Computed values

trigonal LuLaO3 [P3m1, No. 156] was studied in DFT-PBE, where its volume equals 14.9 Å³/atom.
Cu4SnIn [F-43m] (at 8 GPa) was studied in DFT-PBE, where its volume equals 14.7 Å³/atom.
Within PBE+D3(BJ), monoclinic NbGaSe4 [P2/m, No. 10] (+1.6% biaxial strain in the (100) plane) is found to have a volume of 22.4 Å³/atom.
Within PET-OMat-S+D3(BJ) (machine-learned potential), tetragonal ZnF2 is found to have a volume of 12.0 Å³/atom. When it is measured, the volume is 11.56 Å³/atom (293 K, diffraction).